{"compound": "C10H2Cl2O2S2", "space_group": "P2_1/c", "system": "at p = 8 GPa", "method": "rVV10", "volume [Å³/atom]": 10.9, "measured": "C10H2Cl2O2S2 (P21/c) at ambient pressure: volume = 14.55 Å³/atom (100 K, diffraction)"}
{"compound": "PbS", "space_group": "R3m", "method": "BEEF-vdW", "volume [Å³/atom]": 33.9, "measured": "PbS (Fm-3m): volume = 26.15 Å³/atom (diffraction)"}
{"compound": "SnSrCu2Se4", "space_group": "I-42m", "system": "at p = 6 GPa", "method": "r²SCAN", "volume [Å³/atom]": 22.2}
{"compound": "tetragonal ZrSrO3", "space_group": "I4/mcm", "system": "at p = 3 GPa", "method": "LDA", "volume [Å³/atom]": 13.2, "measured": "ZrSrO3 (Pnma) at ambient pressure: volume = 13.79 Å³/atom (diffraction)"}